intermetallic Mo4Rh8Co3Ni in Cm, no. 8, under biaxial strain of +1% in the (010) plane by r2SCAN (remark: doubtful) => V/N 14 Å³ per atom
GaAl3P4 in Pmm2 by SevenNet-0+D3(BJ) (machine-learned potential) => V/N 20 Å³ per atom
molybdenum vanadium carbide MoV2C in Cmcm, no. 63 by PBEsol => V/N 11 Å³ per atom
YNiSb in F-43m, +1.6% biaxial strain in the (001) plane by LDA => V/N 21 Å³ per atom [expt.: unstrained YNiSb (F-43m): volume = 20.96 Å³/atom (diffraction)]